Calculated properties

AlBN₂ [R3m]
functional: GW (G0W0 from PBE)
calculated band gap: 4.57 eV

Ga2TeSe [P3m1], at 2 GPa
functional: DFT-LDA
remark: doubtful: the gap is so narrow that the bands may be crossed or inverted
calculated band gap: 0.08 eV
measured: GaTe0.5Se0.5 (alloy, monoclinic, C2/m): band gap = 1.8 eV (nanostructure, photoluminescence)

Ca₂Nb₂O₇ [Fd-3m], under biaxial strain of +1% in the (110) plane
functional: HSE06@PBE
calculated band gap: 3.69 eV
measured: unstrained Ca2Nb2O7 (phase not stated): band gap = 4.3 eV (powder)

RbMg2AsSe [I-4m2], -1.5% biaxial strain in the (001) plane, other dimensions held
functional: hybrid DFT (HSE06)
calculated band gap: 1.45 eV

Nb4AlTe8 [F-43m], +3% biaxial strain in the (111) plane, other dimensions held
functional: rev-vdW-DF2
calculated band gap: 0.00 eV

SnGe2O6 [C222]
functional: DFT (PBE)
calculated band gap: 2.56 eV

LiAgCuS₂ [C2/m], same cell size and shape as LiAgCuSe₂
functional: DFT (PBE)
calculated band gap: 0.00 eV

In5AgTe3 [P-62m], on the lattice of Na5AgTe3
functional: DFT (PBE)
calculated band gap: 0.00 eV

MnFeNi [P3m1], -2.25% [0001] uniaxial strain
functional: DFT (r2SCAN)
calculated band gap: 0.00 eV

ScGaO₃ [R3c], same cell size and shape as InGaO₃
functional: DFT (PBEsol)
calculated band gap: 3.49 eV

tetragonal GeO₂
functional: GW (G0W0 from PBEsol)
calculated band gap: 3.09 eV
measured: band gap = 4.68 eV (rutile)

GeSi₃O₈ [Cmmm], under biaxial strain of +1.6% in the (001) plane
functional: PBE0@PBE
calculated band gap: 6.49 eV

TiCoCuAg [P4mm]
functional: DFT (PBE)
calculated band gap: 0.00 eV

BiGe₂GaSe₅ [P3m1]
functional: DFT (r2SCAN)
calculated band gap: 0.22 eV

In2PAs [P-4m2]
functional: GW (G0W0 from PBE)
calculated band gap: 0.62 eV

zinc-blende GaN [F-43m]
functional: HSE06+D3(BJ)
calculated band gap: 2.79 eV
measured: band gap = 3.23 eV (β, 300 K, direct)

HfWTi2Si4 [Pm], +2% uniaxial strain along [010]
functional: SCAN
calculated band gap: 0.00 eV

Sn₃Ge₅ [Cm], under +6.75% shear between [010] and [100]
functional: DFT (PBEsol)
calculated band gap: 0.00 eV

In₂GaAl₅N₈ [P3m1], under biaxial strain of -1.6% in the (0001) plane
functional: HSE06@PBE
calculated band gap: 1.91 eV

BiIn₃Se₃Te₃, ultrathin sheet
functional: rSCAN
calculated band gap: 0.44 eV

CuGaS₂ [P3m1], +2% (10-10) biaxial strain, out-of-plane dimension fixed
functional: DFT-LDA
calculated band gap: 0.00 eV
measured: unstrained CuGaS2 (chalcopyrite, I-42d): band gap = 2.5 eV

Fe2OF3 [Cmcm]
functional: DFT (PBE)
remark: not the ground state
calculated band gap: 0.00 eV

Mg [R-3m]
functional: DFT-LDA
calculated band gap: 0.00 eV
measured: Mg (P63/mmc): band gap = 0 eV (a metal, no gap)

Hf₂ZrO₆ [P-3m1], 15 GPa
functional: TPSS
calculated band gap: 3.83 eV

cubic LaCrO₃
functional: DFT (PBEsol)
remark: not the ground state; doubtful: the gap is so narrow that the bands may be crossed or inverted
calculated band gap: 0.04 eV
measured: LaCrO3 (orthorhombic, Pnma): optical gap = 3.4 eV (optical measurement)

rhombohedral GeTe
functional: DFT-LDA
calculated band gap: 0.53 eV
measured: optical gap = 0.5 eV

Sn₃GeO₈ [C2/m]
functional: DFT (PBEsol)
calculated band gap: 0.55 eV

orthorhombic ZnSiN2 [Pna21], +1% biaxial strain in the (010) plane
functional: HSE06@PBE
calculated band gap: 4.56 eV

WMoS₄ [P-6m2], 1.5 GPa
functional: PBE+D3(BJ)
calculated band gap: 0.71 eV
measured: WMoS4 (alloy, P63/mmc) at ambient pressure: band gap = 1.4 eV (photoluminescence at ambient conditions)

S [Pm-3m], +0.5% [111] uniaxial strain
functional: TPSS
calculated band gap: 0.00 eV
measured: unstrained S (Fddd): band gap = 2.6 eV (300 K)

GeSi5 [P2/m], at 2 GPa
functional: DFT-LDA
calculated band gap: 0.41 eV

Ba₂Ti₂O₅S [Pmm2]
functional: WC
calculated band gap: 1.27 eV